First-principles data

Crystal; Space group; System; Functional; Result; expt.
CrGaO6V2; R3, no. 146; double counting: following, kelvin: 600; PBEsol+DMFT at 600 K; proportion of states on the magnetic ions at that gap's poorer edge 56 %; -
Pt2SnZr2; P42/mnm, no. 136; -; r²SCAN; magnetization M 0.00 μB/atom; -
CrVO3; R3c; -; r2SCAN+U; formation energy from the elements -2.44 eV/atom; -
PBr3; R-3; -; r2SCAN+D4; "ρ 3.31 g/cm3; signed distance to the hull of all other phases (positive above) 10 meV/atom"; PBr3 (Pnma): density 3.47 g/cm³ (from unit cell)
Mn6Ge11O28; P-1; -; r2SCAN+U+rVV10; theoretical VBM–CBM gap 2.27 eV; -
Ge5Sb2Te5; P3m1, no. 156; -; optB86b-vdW; formation energy from the elements -0.08 eV/atom; -
H3MgNa; Pnma, no. 62; -; G₀W₀@r2SCAN; offset of the lowest direct bandgap above the fundamental bandgap in one-shot GW before excitonic corrections 0.00 eV; -
CdKScTe3; R3m, no. 160; -; HSE; "theoretical smallest direct gap 2.21 eV; ρ 4.77 g/cm3; signed distance to the hull of all other phases (positive above) 29 meV/atom"; -
MnO5Sr2Tl; Ima2, no. 46; -; r2SCAN+U; formation energy from the elements -2.29 eV/atom; -
Rb2Sn4Sr; P63mc, no. 186; spin-restricted; GGA-PBE; "ρ 4.45 g/cm3; atomisation energy per atom 2.60 eV/atom"; -
LuIr3B2; P6/mmm; -; GGA-PBE; formation energy from the elements -0.65 eV/atom; -
O6PrRuTc; P312, no. 149; -; r²SCAN; formation energy from the elements -2.04 eV/atom; -
BNa3O3; Cc, no. 9; -; a learned potential, on a structure that the potential relaxed and DFT didn't; "MLIP-relaxed volume (no DFT relaxation) 11.81 Å3/atom; MLFF formation energy E_form of the MLFF-optimised structure without DFT re-optimisation -2.187 eV/atom; MLIP energy above competing phases (MLIP-relaxed structure, no DFT relaxation) 43 meV/atom"; BNa3O3 (P21/c): volume 12.18 Å³/atom (diffraction)
rhombohedral F3Sc; R-3c, no. 167; -; r²SCAN; formation energy from the elements -4.26 eV/atom; F3Sc (Pm-3m): formation enthalpy -1629.2 kJ/mol (298 K)
Cl6CrMo; R3, no. 146; -; GGA-PBE; "ρ 2.67 g/cm3; signed distance to the hull of all other phases (positive above) 29 meV/atom; atomisation energy per atom 3.42 eV/atom"; -
α-AlF3; R-3c, no. 167; -; HSE; theoretical VBM–CBM gap 10.24 eV; band gap 11.0 eV (approximate value)
Ca2FeSbO6; R3; -; r2SCAN+U; volume per atom 11.8 Å3/atom; -
LaNiO4Sr; Cmcm, no. 63; -; r²SCAN; theoretical smallest direct gap 0.47 eV; -
Cs3PaS4; Pnma, no. 62; -; r2SCAN+rVV10; "ρ 4.07 g/cm3; signed distance to the hull of all other phases (positive above) 110 meV/atom; atomisation energy per atom 4.25 eV/atom"; -
AgNiO8S2; P-1, no. 2; -; r2SCAN+U; "ρ 4.10 g/cm3; signed distance to the hull of all other phases (positive above) -4 meV/atom"; -
β-Ag2Te; P21/c; -; r2SCAN+rVV10; formation energy from the elements -0.05 eV/atom; formation enthalpy -37.2 kJ/mol (298 K)
Cu2KS2; I4/mmm, no. 139; -; r2SCAN+rVV10; formation energy from the elements -0.70 eV/atom; -
Co4LiSc; F-43m, no. 216; -; r²SCAN; formation energy from the elements -0.09 eV/atom; -
GaNi3; P63/mmc, no. 194; -; r2SCAN+rVV10; formation energy from the elements -0.27 eV/atom; -
LiTiOF3; P1; -; r²SCAN; magnetization M 0.00 μB/atom; -
MnScAlO4; R3m; -; r2SCAN+U; volume per atom 11.2 Å3/atom; -
Nb4Ni6Sn5; I-4; -; GGA-PBE; formation energy from the elements -0.20 eV/atom; -
KLi3S2; P4/nmm; -; G0W0 with the Bethe-Salpeter equation (from r2SCAN); "theoretical Eg^opt (G0W0+BSE) 5.13 eV; lowest direct excitonic transition energy from G₀W₀ and the Bethe–Salpeter equation 5.16 eV; theoretical binding energy of the exciton associated with the optical gap 0.52 eV"; -
Rb2NaLuF6; Fm-3m; -; GGA-PBE; magnetization M 0.00 μB/atom; -
Be2CoO3; Cmc21, no. 36; -; r2SCAN+U; ρ 4.20 g/cm3; -
Ba2GdMoO6; C2/m, no. 12; -; r2SCAN+U; "ρ 6.83 g/cm3; signed distance to the hull of all other phases (positive above) -35 meV/atom"; -
CuF6K2Mn; I4/mmm, no. 139; -; r2SCAN+U; "ρ 3.71 g/cm3; signed distance to the hull of all other phases (positive above) -3 meV/atom"; -